Calculated properties

Task: estimate the HSE06@PBE result for GaPO4 in C2221.
Answer: computed band gap 6.7 eV
When GaPO4 (P3121) is measured, the band gap is 7.1 eV.

Q: What does DFT-PBE give for the (11-20) face of LiGaS2 in P3m1 (d_slab = 15.2 Å)?
A: The electron affinity is 4.3 eV.